First-principles data

With MACE-MPA-0 (machine-learned potential), we obtain for Eu2PdPtGe6 (Amm2) a lowest optical-branch frequency at the BZ center (negative for an imaginary mode) of 57.80 cm^-1. With DFT (r2SCAN), we obtain for Nb (Fd-3m) a V/N of 18.7 Å³/atom. In the lab, Nb (Im-3m) shows a volume of 18.56 Å³/atom (diffraction).